PbAl2HfO6 in Amm2
functional: hybrid DFT (HSE06)
lowest photon energy hν with α ≥ 10 μm⁻¹: 5.705 eV
reflectance R at λ = 589 nm: 11.59 %
refractive index at 589 nm: 2.032
optical extinction coefficient at a wavelength of 589 nm: 0.000
refractive index at 193 nm: 2.481
optical extinction coefficient at a wavelength of 193 nm: 0.625

GaAlS3 in Cmc2_1
functional: r2SCAN+D3(BJ)
lowest photon energy hν with α ≥ 10 μm⁻¹: 4.079 eV
reflectance R at λ = 589 nm: 19.78 %
refractive index at 589 nm: 2.602
optical extinction coefficient at a wavelength of 589 nm: 0.000
refractive index at 193 nm: 2.965
optical extinction coefficient at a wavelength of 193 nm: 1.771

α-Ga2O3 in R-3c
functional: mTASK
lowest photon energy hν with α ≥ 10 μm⁻¹: 5.730 eV
reflectance R at λ = 589 nm: 8.604 %
refractive index at 589 nm: 1.830
optical extinction coefficient at a wavelength of 589 nm: 0.000
refractive index at 193 nm: 2.052
optical extinction coefficient at a wavelength of 193 nm: 0.215
observed: Ga2O3 (R-3c): refractive index = 2.01 (film, 269 nm, at 633 nm, spectroscopic ellipsometry)

Zn4HfGeO8 in C2/m
functional: DFT (r2SCAN)
lowest photon energy hν with α ≥ 10 μm⁻¹: 4.574 eV
reflectance R at λ = 589 nm: 12.13 %
refractive index at 589 nm: 2.069
optical extinction coefficient at a wavelength of 589 nm: 0.000
refractive index at 193 nm: 2.355
optical extinction coefficient at a wavelength of 193 nm: 0.750